Computed values

Calculations on the palladium vanadium telluride PdV4Te8 (space group R-3m) with r2SCAN+rVV10 yield a volume of 25 Å³ per atom.
Calculations on KB4O6F (space group Cc) with r2SCAN yield a volume of 12 Å³ per atom.
With r2SCAN, we obtain for intermetallic ScHf2Ag (space group Pmma) a volume of 21 Å³ per atom.
With r2SCAN+rVV10, we obtain for C26H38N6S2 (space group P-1) a volume of 9 Å³ per atom.
With r2SCAN, we obtain for the scandium copper germanide Sc2CuGe (space group P21/m) a volume of 18 Å³ per atom.
Calculations on Cs3B3O4(OH)4·2H2O (space group Cmc21) with r2SCAN yield a volume of 12 Å³ per atom.
With r2SCAN+rVV10, we obtain for Ba2YGeS5 (space group Cmc21) a volume of 26 Å³ per atom.
With r2SCAN+U, we obtain for the barium iron fluoride Ba2Fe3F10 (space group P21/c) a volume of 14 Å³ per atom.
With r2SCAN, we obtain for CsY(NH2)4 (space group C2/c) a volume of 13 Å³ per atom.
With r2SCAN+rVV10, we obtain for Y2Se3 (space group C2/m) a volume of 28 Å³ per atom.
Calculations on Fe15Rh (space group Pm-3m) with r2SCAN yield a volume of 12 Å³ per atom.
Calculations on intermetallic CoPd5 (space group P-62m) with r2SCAN yield a volume of 14 Å³ per atom.
Calculations on LaAg2TeO6 (space group P21/c) with r2SCAN yield a volume of 14 Å³ per atom.
Calculations on intermetallic Mg5Rh2Ag (space group Pbam) with r2SCAN yield a volume of 17 Å³ per atom.
With r2SCAN, we obtain for the sodium lithium tantalum oxide NaLi6TaO6 (space group R-3m) a volume of 10 Å³ per atom.
With r2SCAN+U, we obtain for Na2CoH2F8 (space group C2/m) a volume of 11 Å³ per atom.
With r2SCAN, we obtain for the cesium magnesium scandium fluoride CsMgScF6 (space group Imma) a volume of 16 Å³ per atom.
With r2SCAN+U, we obtain for the cesium neptunium oxide Cs4NpO5 (space group I4) a volume of 24 Å³ per atom.
Calculations on intermetallic CaYMg6 (space group Amm2) with r2SCAN yield a volume of 26 Å³ per atom.
With r2SCAN, we obtain for the rubidium tin oxide Rb2SnO2 (space group P212121) a volume of 24 Å³ per atom. As measured, it has a volume of 24.10 Å³/atom (diffraction).
With r2SCAN, we obtain for intermetallic MgPdSn4 (space group I4/mcm) a volume of 24 Å³ per atom.
Calculations on the calcium cobalt germanide CaCoGe2 (space group Cmcm) with r2SCAN yield a volume of 18 Å³ per atom.
Calculations on intermetallic TaPdAu (space group Imm2) with r2SCAN yield a volume of 16 Å³ per atom.
Calculations on InP2S6 (space group R3) with r2SCAN+rVV10 yield a volume of 23 Å³ per atom.
With r2SCAN+U, we obtain for CsNaNpCl6 (space group P-31c) a volume of 37 Å³ per atom.
With r2SCAN, we obtain for intermetallic SrPd6Ga12 (space group R-3m) a volume of 17 Å³ per atom.
With r2SCAN, we obtain for CeCuOTe (space group P21/m) a volume of 20 Å³ per atom.
With r2SCAN+U, we obtain for the copper manganese fluoride Cu5MnF12 (space group C2/m) a volume of 12 Å³ per atom.
Calculations on C8H16Cl3N4S2Sb (space group P-1) with r2SCAN+rVV10 yield a volume of 12 Å³ per atom.
With r2SCAN+rVV10, we obtain for the silver zinc gold chloride Ag2ZnAuCl6 (space group P1) a volume of 24 Å³ per atom.
With r2SCAN+rVV10, we obtain for C8H5ClN2O (space group P21/c) a volume of 10 Å³ per atom.
Calculations on the cerium silver sulfide CeAg2S3 (space group Cmmm) with r2SCAN yield a volume of 23 Å³ per atom.